Computed values

- tin oxide (Sn₂O₃) (No. 12), (001) plane strained biaxially by +1%: r2SCAN+D3(BJ) volume 16.0 Å³ per atom
- rock-salt InSe: r2SCAN+D3(BJ) volume 24.7 Å³ per atom
- BiSbV2O8 (P2): r2SCAN volume 16.1 Å³ per atom
- MoSTe (No. 12): r2SCAN+rVV10 volume 21.8 Å³ per atom
- copper aluminum oxide (CuAlO₂) (No. 166): SevenNet-0 (machine-learned potential) volume 9.3 Å³ per atom [experiment: volume 10.04 Å³/atom (diffraction)]
- potassium platinum antimonide (K₂PtSb₂) (No. 63): optPBE-vdW volume 33.2 Å³ per atom
- Ba₄N₂FCl (No. 166): PBEsol volume 24.4 Å³ per atom
- InAl3AsBi3 (Amm2): MACE-MPA-0 (machine-learned potential) volume 32.1 Å³ per atom